DFT results

[optB88-vdW] BiSb3Se4Te2 (Cm): theoretical band gap = 0.4 eV
[MVS] CaMgK2I6 (Pm, No. 6): theoretical band gap = 4.0 eV
[DSH] layered hexagonal MgMoN2, biaxial ε∥ = -4.5%, (10-10) plane: theoretical band gap = 1.2 eV
[GW (G₀W₀@r2SCAN)] CuNbO3 (C2/m, No. 12), biaxial ε∥ = +2%, (001) plane: theoretical band gap = 2.3 eV [expt.: unstrained CuNbO3 (C2/m): band gap 1.89 eV (powder, diffuse reflectance)]
[GGA-PBEsol] Sr2CdO3 (Imm2, No. 44): theoretical band gap = 1.5 eV
[GGA-PBEsol] MgHfIr2 (Fm-3m, No. 225): theoretical band gap = 0.0 eV
[GGA-PBEsol] TiTaSb (I4/mmm, No. 139), applied [001]–[110] shear of +3.6%: theoretical band gap = 0.0 eV
[r²SCAN] AgSnGaF6 (P312, No. 149), biaxial ε∥ = -1%, (11-20) plane: theoretical band gap = 3.1 eV
[LDA+U] ZnHg4SSe4 (Imm2, No. 44): theoretical band gap = 0.0 eV
[HSE06] TeO2 (Fdd2), -1% uniaxial strain along [010]: theoretical band gap = 4.4 eV [expt.: unstrained TeO2 (P41212): band gap 3.58 eV (powder, 295 K, diffuse reflectance)]
[GGA-PBEsol] tantalum (Ta) (Im-3m, No. 229), under uniaxial strain of -1% in the [001] direction: theoretical band gap = 0.0 eV [expt.: unstrained Ta (Im-3m): band gap 0 eV (a metal, no gap)]
[evGW@r2SCAN] SiH3Br (Cmc21), at 4 GPa: theoretical band gap = 7.4 eV
[LAK] Ta5NbC3 (Cm, No. 8): theoretical band gap = 0.0 eV
[DD-RSH-CAM] K2H2Se (C2/c, No. 15): theoretical band gap = 5.7 eV
[r²SCAN] CrPt2 (Immm, No. 71) (remark: not the ground state; doubtful): theoretical band gap = 0.0 eV
[HISS+SOC] Li2TlPO4 (I-42m, No. 121): theoretical band gap = 4.8 eV
[DD-r2SCANH] lithium hafnium chloride (Li2HfCl6) (R-3, No. 148), under uniaxial strain of -1% in the [11-20] direction: theoretical band gap = 7.3 eV
[r²SCAN] Al2GaN2As (P3m1, No. 156): theoretical band gap = 0.0 eV
[HSE06] TiWGe2Si2 (C2, No. 5): theoretical band gap = 0.0 eV
[SCAN] Ga3AlPAs3 (Amm2, No. 38): theoretical band gap = 1.2 eV
[r²SCAN] MoAlOCl4 (C2/m, No. 12): theoretical band gap = 0.0 eV
[HSE06] HgPb3Se3Te (R3m), at 6 GPa (remark: doubtful): theoretical band gap = 0.4 eV
[r2SCAN0] Mg2Cd5Te7 (Imm2, No. 44): theoretical band gap = 2.9 eV
[HSE06] Ru5Ge (P-3m1), on the lattice of Fe5Ge: theoretical band gap = 0.0 eV
[HSE06] Cs2Sr2PBi (P4mm, No. 99), ε_biax = +3% in the (100) plane, all other strains zero: theoretical band gap = 1.3 eV
[HSEsol] PdNi2Ga (P4/mmm, No. 123), biaxial ε∥ = -0.8%, (110) plane: theoretical band gap = 0.0 eV
[HSE06+D3(BJ)] epsilon-indium monoselenide, pressurized to 2 GPa: theoretical band gap = 1.2 eV [expt.: InSe (P-6m2) at ambient pressure: band gap 1.31 eV (4 K, near-band-edge photoluminescence peak)]
[LDA] In2Si (C2/m, No. 12): theoretical band gap = 0.0 eV
[HSE06] InGa5P6 (P31m, No. 157): theoretical band gap = 2.1 eV
[HSEsol] Ca3GaO (Pm-3m, No. 221): theoretical band gap = 0.0 eV
[HSE06] RaB2H6 (R3m, No. 160): theoretical band gap = 4.9 eV
[PBEsol+DMFT] CaLaCoCu (C2, No. 5): theoretical band gap = 0.0 eV